Computed values

Cd4Zn2S3Se3 (space group P3m1); DFT (r2SCAN); volume per atom: 25.1 Å³ per atom
CdPb2S2Se (space group #156); PET-OMAD-S (machine-learned potential); volume per atom: 24.5 Å³ per atom
ordered Ge0.375Si0.625 (space group #35); Tersoff (force field); volume per atom: 21.0 Å³ per atom
SrFe2P4O14 (space group P-1), spins alternating (001) planes; DFT (PBEsol); volume per atom: 12.3 Å³ per atom [measured: SrFe2P4O14 (P-1): volume = 12.15 Å³/atom (298 K, diffraction)]
HfMo3N4 (space group #65); DFT (PBE); volume per atom: 10.6 Å³ per atom
Li13Sn5 (space group #164), -0.8% strain applied along the [1-100] axis; DFT (r2SCAN); volume per atom: 17.9 Å³ per atom [measured: unstrained Li13Sn5 (P-3m1): volume = 18.20 Å³/atom (diffraction)]
Co5CuPt2 (space group #156), (0001)-plane biaxial strain: +0.5%; EAM (force field); volume per atom: 12.1 Å³ per atom
SnTa2 (space group #194); MACE-MPA-0 (machine-learned potential); volume per atom: 19.0 Å³ per atom
rhombohedral KNbO3 (space group R3m); revPBE; volume per atom: 13.8 Å³ per atom [measured: KNbO3 (P4mm): volume = 12.98 Å³/atom (diffraction)]
VNbO4 (space group P21); SevenNet-0 (machine-learned potential); volume per atom: 11.7 Å³ per atom
WTi3Si4 (space group Pmm2), -4.5% uniaxial strain along [001]; PET-MAD-S 1.6 (machine-learned potential); volume per atom: 14.6 Å³ per atom
N2SiZn (space group #160), (0001)-plane biaxial strain: +1.6%; DFT-LDA; volume per atom: 10.5 Å³ per atom
Al2GaPt2 (space group #156); DFT (PBEsol); volume per atom: 15.9 Å³ per atom
ordered Ge0.1Si0.9 (space group #82), (001)-plane biaxial strain: -0.8%; Tersoff (force field); volume per atom: 20.1 Å³ per atom
GeNiTi (space group #62), at a pressure of 9 GPa; DFT-LDA; volume per atom: 12.7 Å³ per atom
CdPb3SeTe3 (space group #47), -3.6% strain applied along the [010] axis; DFT (PBEsol); volume per atom: 29.6 Å³ per atom
B1 CaTe; PET-OMat-S (machine-learned potential); volume per atom: 32.8 Å³ per atom [measured: volume = 31.93 Å³/atom (diffraction)]
ordered PbSn0.5Ge0.5 (space group #115); LAK; volume per atom: 38.4 Å³ per atom
CaPbTe2 (space group P4/mmm), +2.4% biaxial strain in the (001) plane; TPSS; volume per atom: 35.5 Å³ per atom
AlB2-type B2V; DFT (PBEsol); volume per atom: 7.7 Å³ per atom [measured: volume = 7.82 Å³/atom (diffraction)]
Tl8V4Y (space group #139); DFT (PBE); volume per atom: 22.9 Å³ per atom
zinc blende InN, -2% strain applied along the [111] axis; DFT (PBE); volume per atom: 15.8 Å³ per atom [measured: unstrained InN (P63mc): volume = 15.39 Å³/atom (diffraction)]
zinc blende Si0.5Sn0.5; DFT (r2SCAN); volume per atom: 27.2 Å³ per atom
IrRu (space group #187), (10-10)-plane biaxial strain: -1%; DFT (PBEsol); volume per atom: 13.5 Å³ per atom